tantalum phosphide (TaP) (#189); HSE06 hybrid DFT (remark: without LO-TO splitting); highest Γ-point phonon frequency 430 cm-1 [observed: TaP (I41md): highest zone-centre phonon 411 cm⁻¹ (single crystal, Raman at room temperature)]
Ta<sub>4</sub>Cr<sub>3</sub> (#191), +1.2% uniaxial strain along [0001]; DFT (PBEsol); electronic DOS in a window of about ±0.2 eV centered on the Fermi energy 0.772 states/eV per atom; energy difference ΔE with respect to the unstrained lattice 2.109 meV atom⁻¹; σ<sub>uniaxial</sub> (tensile > 0) 3.894 GPa
Zr<sub>2</sub>RhP (#38); PET-OMat-S (machine-learned potential); bulk modulus 152 GPa
Sr<sub>3</sub>Sc<sub>2</sub>Li<sub>2</sub>O<sub>5</sub>Se<sub>2</sub> (#139); HSE06 hybrid DFT; calculated energy band gap 4.21 eV
rhodium monophosphide (RhP) (#194); HSE06 hybrid DFT; calculated energy band gap 0.00 eV [observed: RhP (phase not stated): band gap 0 eV (a metal, no gap)]
wurtzite magnesium selenide, -4.5% biaxial strain in the (10-10) plane; PBEsol+D3(BJ)+SOC; average volume per atom 24.3 Å3/atom
AgAl<sub>2</sub>Te<sub>3</sub>I (#8); HSE06 hybrid DFT; calculated energy band gap 2.06 eV
Hf2ZnN (R-3m); PET-MAD-S 1.6 (machine-learned potential); single-crystal elastic constant C44 94.20 GPa; Voigt-Reuss-Hill Poisson ratio ν<sub>VRH</sub> 0.211; longitudinal sound velocity v<sub>l</sub> (polycrystalline) 4.696 km/s; transverse wave speed c<sub>T</sub> in a polycrystalline solid 2.841 km/s; elastic-constant Debye temperature T<sub>D</sub> 375.6 K
BaMg2Ag2 (I4/mmm); HSE06 hybrid DFT; formation enthalpy -0.21 eV per atom
WTa (#227); r2SCAN meta-GGA; average volume per atom 16.8 Å3/atom
ScGaWO<sub>6</sub> (#163); MACE-MPA-0+D3(BJ) (machine-learned potential); average volume per atom 11.1 Å3/atom
rock salt potassium fluoride; PET-MAD-S 1.6 (machine-learned potential); average volume per atom 18.8 Å3/atom [observed: volume 19.11 Å³/atom (diffraction)]